PBE run on WC-type TaN (remark: without LO-TO splitting) finished: maximum zone-center phonon frequency (no LO-TO splitting) = 528 cm-1
PBE run on PbO, 2D form, biaxial strain ε∥ = +2% finished: VBM depth below vacuum = 4.42 eV
CHGNet 0.3.0 (machine-learned potential) run on calcite-type CdCO3, +1.5% equibiaxial strain in (0001) finished: mean atomic volume = 12.1 Å³/atom [measured: unstrained CdCO3 (R-3c): volume 11.39 Å³/atom (diffraction)]
SevenNet-0 (machine-learned potential) run on MgHfTiO5 (space group Amm2), -1% equibiaxial strain in (100) finished: mean atomic volume = 12.5 Å³/atom
optB88-vdW run on RuIr (space group P4/mmm) finished: calculated band-gap energy = 0.00 eV
HSE06@PBE run on Sb3GaSe2Te4, 2D form finished: CBM depth below vacuum = 4.20 eV
PBEsol run on In4ScBAs5N (space group P3m1) finished: mean atomic volume = 23.8 Å³/atom
rVV10 run on MnFe2Co (space group Cmmm), +3% equibiaxial strain in (100) finished: density of states within about 0.2 eV of the Fermi energy = 1.272 states/eV per atom, Fermi-surface average of vF = 2.588 10⁵ m/s, spin polarization near EF = 7.04 %, maximum spin magnetic moment on a single atom = 2.239 μ_B
PBE run on La3Mn2Sn7 (space group P2/m) finished: unit cell dimension a = 4.751 Å, b = 4.741 Å, length of lattice vector c = 14.23 Å, lattice angle β of the conventional cell = 99.40 degrees
PW91 run on Hg2CrO4 (space group I4/mmm) (remark: doubtful: it includes the strain energy of another functional's geometry) finished: formation energy = -0.81 eV per atom
PBEsol run on Pb2ZrHfO6 (space group P4mm) finished: me* = 0.32 m₀
PBEsol run on Hf2ZrSiO8 (space group I-4m2) finished: hole eff. mass (directional harmonic avg.) = 2.877 m₀